{"compound": "Ge1 P1 Te2 Ti1", "space_group": "R3m", "system": "ultrathin sheet, 3-layer slab", "method": "PBE+D3(BJ)", "mean NN distance [Å]": 2.652, "thickness excluding van der Waals radii [Å]": 26.74, "mean layer spacing [Å]": 9.941}
{"compound": "ordered AlSb0.5As0.5", "space_group": "Pmc2_1", "method": "PBE", "bulk modulus [GPa]": 57}
{"compound": "Cs4 F1 H1 I2", "space_group": "Cmmm", "method": "PET-MAD-S 1.6+D3(BJ) (machine-learned potential)", "E_form [eV/atom]": -1.73}
{"compound": "Bi1 Ga2 Sb1(11-20) surface", "space_group": "R3m", "system": "9.0 Å slab", "method": "r²SCAN", "surface energy [J/m2]": 0.46}
{"compound": "Al1 In1 N1 Sb1(11-20) surface", "space_group": "P3m1", "system": "5.8 Å slab", "method": "optB88-vdW", "surface energy [J/m2]": 0.48}
{"compound": "La2Ni2In", "space_group": "P4/mbm", "system": "(100) surface, 3.8 Å film", "method": "PBEsol", "remark": "doubtful", "DOS near EF (about ±0.2 eV) [states/eV per atom]": 0.748}
{"compound": "Sn2S3Se", "space_group": "Pm", "method": "LDA (VWN)", "theoretical min. direct gap [eV]": 0.917}
{"compound": "LiBeAs", "space_group": "P4/nmm", "system": "(100) surface, 14.9 Å film", "method": "PBEsol", "mean NN distance [Å]": 2.388, "geometric slab thickness excluding atomic radii [Å]": 13.18, "minimum nearest-neighbour distance [Å]": 2.181}
{"compound": "Pd1 Pt3 S4", "space_group": "Fmmm", "method": "PBEsol", "E_form [eV/atom]": -0.44}
{"compound": "ordered Sn0.5Ge0.5O2", "space_group": "P-42_1m", "system": "Vac_Sn (q = 0) defect, 24-atom simulation cell", "method": "PBEsol", "total spin moment per cell [μ_B]": 3.969, "maximum site-projected spin moment [μ_B]": 0.366}
{"compound": "phenacite-type germanium nitride", "system": "Vac_N (q = 0) defect (site 1 of 2), 28-atom supercell, N-rich conditions", "method": "PBEsol", "remark": "doubtful", "formation enthalpy [eV]": 2.56}
{"compound": "GaP (gallium phosphide)", "method": "optB88-vdW", "atomic volume [Å^3/atom]": 21.3, "expt.": "volume = 20.24 Å³/atom (diffraction)"}
{"compound": "Cd3 S1 Se1 Te1", "space_group": "P3m1", "system": "Br_S defect (site 2 of 2), on 1 of 6 sublattice sites", "method": "r²SCAN", "lattice parameter a [Å]": 4.430, "lattice parameter c [Å]": 21.54, "average distance from the impurity site to the 4 nearest atoms [Å]": 2.955, "volumetric strain based on volume per atom [%]": 2.627}
{"compound": "Cd1 Hg3 Te6 Zn2(010) surface", "space_group": "Cm", "system": "6.7 Å slab", "method": "HSE06", "valence band maximum below the vacuum level [eV]": 5.87}
{"compound": "CsO (cesium peroxide)", "space_group": "Immm", "system": "S_O defect, on 1 of 16 sublattice sites", "method": "HSE06@PBE", "theoretical widest band gap in the vicinity of the Fermi level [eV]": 3.242, "theoretical E_LUMO − E_HOMO [eV]": 3.242}
{"compound": "Cu3 Ni2", "space_group": "C2/m", "method": "SevenNet-l3i5 (machine-learned potential)", "bulk modulus [GPa]": 159}
{"compound": "Pt2 Ru1", "space_group": "Immm", "system": "Vac_Ru (q = 0) defect, 27-atom simulation cell", "method": "PBE", "DOS near EF (about ±0.4 eV) [states/eV per atom]": 1.337}
{"compound": "As1 Ga3 N2", "space_group": "I-4m2", "method": "PBE", "remark": "doubtful: it includes the strain energy of another functional's geometry", "E_form [eV/atom]": -0.10}
{"compound": "ordered Cd0.2Zn0.8Se0.6Te0.4(11-20) surface", "space_group": "R3m", "system": "4.2 Å slab", "method": "PBEsol", "valence band maximum below the vacuum level [eV]": 5.64}
{"compound": "Hf1 N3 Ti1 Zr1", "space_group": "P3m1", "system": "B_N defect (next to 3 Hf and 3 Zr), on 1 of 12 sublattice sites", "method": "SCAN", "remark": "doubtful: it includes the strain energy of another functional's geometry", "ΔE_sub [eV]": 2.64}
{"compound": "SnSb (tin antimonide)", "space_group": "P4/mmm", "method": "PET-OMat-S (machine-learned potential)", "E_form [eV/atom]": 0.04}
{"compound": "α-silver gallium oxide(11-20) surface", "system": "7.5 Å slab", "method": "HSE06@PBE", "CBM depth below vacuum [eV]": 4.27}
{"compound": "WV6N7", "space_group": "R-3", "system": "neutral N interstitial, 28-atom cell, from the pure elements", "method": "r²SCAN", "formation enthalpy [eV]": 4.02}
{"compound": "Ga1 Ge8 Si3", "space_group": "P1", "system": "middle impurity pair", "method": "PW91", "remark": "doubtful: it includes the strain energy of another functional's geometry", "E(pair) − E(isolated defects) [eV]": 0.015}